{"formula": "cubic TlBr", "sg": "#221", "xc": "DFT (r2SCAN)", "volume [Å3/atom]": 31.9, "observed": "volume = 31.52 Å³/atom (diffraction)"}
{"formula": "siegenite (CoNi2S4)", "case": "P = 4 GPa", "xc": "PET-OMat-S (machine-learned potential)", "volume [Å3/atom]": 14.3}
{"formula": "Li16Sb2N8O", "sg": "R-3", "xc": "SevenNet-0 (machine-learned potential)", "remark": "without LO-TO splitting", "top zone-centre optical mode [cm⁻¹]": 684}
{"formula": "SnTiTe4", "sg": "#164", "case": "P = 3 GPa", "xc": "r²SCAN+rVV10", "volume [Å3/atom]": 27.9}